Calculated properties

formula; space group; case; method; remark; result; experiment
orthorhombic zirconium(II) iodide (ZrI₂); Pmn2₁, #31; 2D slab, 2 layers; HSE06@PBE; -; calculated E_gap 0.76 eV; bulk ZrI2 (β (WTe2 type), Pmn21): band gap = 0.1 eV (approximate, electrical)
orthorhombic Ag₃LiS₂; Ibam, #72; -; HSE06@PBE; -; calculated E_gap 2.38 eV; -
monoclinic GeN₂OSi; Cc, #9; -; B3LYP; doubtful: it includes the strain energy of another functional's geometry; ΔE_mix vs. Imm2 Ge₂N₂O and Imm2 Si₂N₂O 6.210 meV per atom; -
β-trisilicon tetranitride; -; neutral silicon interstitial (Siᵢ), 28-atom cell; PBE0@PBE; -; calculated electronic gap between occupied and empty levels 2.584 eV; -
tetragonal F₆Mg₄O; P4₂/nmc, #137; -; mBJ; -; calculated E_gap 8.55 eV; -
CoB; Pnma; (001) surface, 7.8 Å film; DFT-PBE; -; WF 5.03 eV; -
GaAl2; C2/m; (100) surface, 14.0 Å film; DFT-PBEsol; doubtful; density of states N(E) averaged over approximately E_F ± 0.2 eV 0.367 states/eV per atom; -
monoclinic Ge₂SSe₃Sn₂; Pm, #6; 2D slab, 2 layers; DFT (LDA); -; calculated minimum direct band gap 0.922 eV; -
cubic Si₅Sn₃; P4̄3m, #215; -; DFT-PBEsol; -; electron effective mass 0.17 m_e; -
monoclinic GaInS₃; Cc, #9; -; DFT-PBE; -; calculated E_gap 1.34 eV; GaInS3 (P61): band gap = 2.73 eV (imaging spectroscopic ellipsometry)
wurtzite CdS; P63mc; (11-20) surface, 10.5 Å film; MACE-MPA-0 (machine-learned potential); -; surface energy per unit area 0.29 J/m^2; -
monoclinic HfSi₂Ti; P2₁/m, #11; tungsten incorporated on the hafnium sublattice (W_Hf), 12.5% W; DFT-PBEsol; -; density of states N(E) averaged over approximately E_F ± 0.4 eV 0.383 states/eV per atom; -
orthorhombic InN₃ScY; Imm2, #44; neutral hydrogen interstitial defect (Hᵢ), 30-atom cell, from the pure elements; SevenNet-0 (machine-learned potential); -; formation energy E_f 1.10 eV; -
Heusler InMnNi₂; -; (110) facet, 8.4 Å film; DFT-PBE; -; WF 4.46 eV; -
rock-salt zinc monoxide; -; neutral oxygen interstitial (Oᵢ), 32-atom cell, Zn-rich; DFT-PBE; -; formation energy E_f 4.40 eV; -
trigonal AlGaSb₂; P3m1, #156; (112̄0) facet, 8.8 Å film; DFT (r2SCAN); -; EA 3.96 eV; -
Sb4SSe2Te3; -; neutral Sb vacancy (next to 2 S, 3 Se and 1 Te) in a sheet, 20-atom cell; DFT-PBEsol; doubtful; WF 5.13 eV; -
hexagonal C₂SiZr; P6₃mc, #186; -; DFT-PBEsol; doubtful; "average ε_∞ 14.60; static refractive index n(0) averaged over directions 3.820"; -
SiGe; Cmc21; -; DFT (LDA); -; calculated E_gap 0.37 eV; Si0.5Ge0.5 (alloy, amorphous): optical gap = 1.45 eV (film, hydrogenated a-Si,Ge:H, about 50 at.% Ge, glow discharge, Tauc plot)
cubic aluminium antimonide; -; (110) facet, 6.6 Å film; HSE06@PBE; -; calculated minimum direct band gap 1.077 eV; bulk AlSb (zincblende, F-43m): smallest direct gap = 2.3 eV (295 K, critical point E0, electroreflectance)
tetragonal C₂HfTa; P4/mmm, #123; (110) facet, 9.1 Å film; DFT-PBE; -; surface energy per unit area 1.52 J/m^2; -
MnP-type nickel monosilicide; Pnma, #62; (001) facet, 5.5 Å film; DFT-PBEsol; -; WF 4.32 eV; NiSi (Pnma): work function = 4.7 eV
rhombohedral InO₃Sc; R3c, #161; (112̄0) facet, 8.1 Å film; DFT-PBEsol; -; ionization energy 6.62 eV; -
orthorhombic Cu₄NbTi; Amm2, #38; (110) facet, 5.7 Å film; WC; -; calculated E_gap 0.00 eV; -